compound; space group; system; functional; remark; result; expt.
Ba2STe; R-3m; +0.75% biaxial strain in the (0001) plane; PBEsol+D3; -; V/N 36 Å3/atom; -
AgPd2Ge; Fm-3m; -; PET-OMat-S (machine-learned potential); -; lowest optical-branch frequency at the BZ center (negative for an imaginary mode) 108.8 cm-1; -
Ga2AlP3; I-4m2; -2.4% biaxial strain in the (001) plane, other dimensions held; PBE; without LO-TO splitting; maximum zone-center phonon frequency (no LO-TO splitting) 461 cm-1; -
Au₃Br₂I; I4/mmm; -; PBE+D3; -; density of electronic states g(E) within roughly 0.2 eV on either side of the Fermi level 0.387 states/eV per atom; -
Ba₂HfTiO₆; Fm-3m; -; PBE0; -; calculated minimum vertical band gap 4.560 eV; -
Ni₂PAs; Amm2; -; PBE; -; V/N 14 Å3/atom; -
NbP; I4₁md; -1.5% strain applied along the [001] axis; LDA; -; calculated band gap Eg 0.0 eV; unstrained NbP (non-centrosymmetric tetragonal, I41md): band gap = 0 eV (metallic, no gap)
Si₄C₃Ge; Amm2; +1% strain applied along the [001] axis; r²SCAN+D3(BJ); -; calculated band gap Eg 0.0 eV; -
Mg2CoO3; Immm; -; r2SCAN; -; highest spin magnetic moment among all atomic sites 2.620 Bohr magnetons; -
Na₂Mg₂GeSe; Pmm2; -; SevenNet-l3i5 (machine-learned potential); doubtful: it relaxed to a cell whose proportions differ from the given one's by over 8%; lowest optical-branch frequency at the BZ center (negative for an imaginary mode) -36.82 cm-1; -
Ru₂Ir₂Cu₃Al₇; P4mm; -2.4% isotropic strain within the (100) plane; PET-OMAD-S (machine-learned potential); -; V/N 13 Å3/atom; -
In2GaAlO6; R3; +2.4% biaxial strain in the (0001) plane, other dimensions held; HSE06@PBE; -; calculated band gap Eg 3.1 eV; -
Al₂PSb; P3m1; -; HSE06; -; calculated band gap Eg 0.9 eV; -
Fe₄Ni; C2/m; +1.5% isotropic strain within the (100) plane; PBE; -; total magnetic moment per atom 2.2 Bohr magnetons per atom; unstrained Fe0.8Ni0.2 (alloy): saturation moment per atom = 2.22 μB
TaSSe; P-6m2; under 1 GPa; PBE+D3(BJ); -; "unit-cell edge length a 3.349 angstrom; cell length c 12.18 angstrom; crystal density 8.195 g/cm^3; ⟨dNN⟩ 2.528 angstrom; mean bond length between the Ta site and its 6 nearest neighbours 2.528 angstrom"; -
pyrochlore La₂Ti₂O₇; Fd-3m; +1% strain applied along the [110] axis; r2SCAN; -; V/N 13 Å3/atom; unstrained La2Ti2O7 (P21): volume = 12.65 Å³/atom (diffraction)
Nb₇Fe₆ mu phase; -; -; PET-OMat-S (machine-learned potential); -; "G_VRH 55.25 GPa; Young's modulus (Voigt–Reuss–Hill average) 148.2 GPa; elastic modulus C11 255.2 GPa; elastic modulus C12 133.2 GPa; elastic modulus C13 113.9 GPa; elastic modulus C33 191.5 GPa"; -
Ta₂TiVC₄; P2/m; -1% isotropic strain within the (010) plane; PBEsol; -; V/N 10 Å3/atom; -
Co₃Fe; Pm-3m; -; MACE-MPA-0 (machine-learned potential); without LO-TO splitting; maximum zone-center phonon frequency (no LO-TO splitting) 216 cm-1; -
Ba₂CuMn₂As₄; Ibam; -; PBE; -; "unit-cell edge length a 11.22 angstrom; cell parameter along the b axis 12.62 angstrom; cell length c 5.975 angstrom"; -
trirutile Li₂TiF₆; -; -1% strain applied along the [100] axis; PBE; -; "elastic strain energy 0.218 meV per atom; uniaxial stress (tension positive) -0.603 GPa"; -
BaBPF₁₀; P-62m; +1.5% isotropic strain within the (0001) plane; PBE0@PBE; -; calculated minimum vertical band gap 10.39 eV; -
hexagonal WSi2; P6222; -; PBE; -; "unit-cell edge length a 4.615 angstrom; cell length c 6.646 angstrom; crystal density 9.754 g/cm^3; ⟨dNN⟩ 2.579 angstrom; minimum first-shell coordination distance d_min of W 2.591 angstrom; longest W–X distance (X = first-shell neighbor) 2.689 angstrom"; a = 4.61, c = 6.415 Å (hexagonal C40, metastable phase), density = 10.12 g/cm³ (CrSi2 type (C40), X-ray density)
Lu₂Zr₂O₇ pyrochlore; -; -; MACE-MPA-0 (machine-learned potential); without LO-TO splitting; maximum zone-center phonon frequency (no LO-TO splitting) 762 cm-1; -
SnGeSi₆; Cm; ordering with Cm symmetry, 67% of pairs unlike; r²SCAN0; doubtful: it includes the strain energy of another functional's geometry; ΔE vs. P-42m order -6.627 meV per atom; -
L10 NiCu; P4/mmm; -1.6% biaxial strain in the (001) plane; PET-OMat-S (machine-learned potential); -; "elastic strain energy 3.176 meV per atom; average of the two in-plane principal stresses (tension taken as positive) -2.992 GPa"; -
NaMnO2; P-1; -; HSE06; -; highest spin magnetic moment among all atomic sites 3.725 Bohr magnetons; ordered moment = 2.92 μB (for Mn, neutron powder diffraction)
HfZrN₂; P-6m2; +1.6% isotropic strain within the (0001) plane; TPSS; -; density of electronic states g(E) within roughly 0.2 eV on either side of the Fermi level 0.242 states/eV per atom; -
RbWN₂F; P4/mmm; -; r2SCAN; -; "unit-cell edge length a 3.959 angstrom; cell length c 4.383 angstrom; crystal density 7.648 g/cm^3; ⟨dNN⟩ 2.186 angstrom"; -
orthorhombic PtSi; Pnma; -; PBE; -; "unit-cell edge length a 5.661 angstrom; cell parameter along the b axis 3.635 angstrom; cell length c 5.995 angstrom; crystal density 12.02 g/cm^3; ⟨dNN⟩ 2.443 angstrom; minimum first-shell coordination distance d_min of Si 2.443 angstrom"; a = 5.577 Å (diffraction, on the paper's own axes), density = 12.394 g/cm³ (MnP type, X-ray density)
RbKAl₂Br₈; Cmmm; -; PBEsol; -; "crystal density 3.564 g/cm^3; ⟨dNN⟩ 2.696 angstrom; unit-cell edge length a 9.673 angstrom; cell parameter along the b axis 9.674 angstrom; cell length c 8.142 angstrom; mean radius of the first coordination shell around the bromine site 2.500 angstrom"; -
SnSi₃; R3m; constrained to the GeSi₃ lattice; PBEsol; -; "⟨dNN⟩ 2.340 angstrom; mean bond length between the Sn site and its 4 nearest neighbours 2.451 angstrom"; -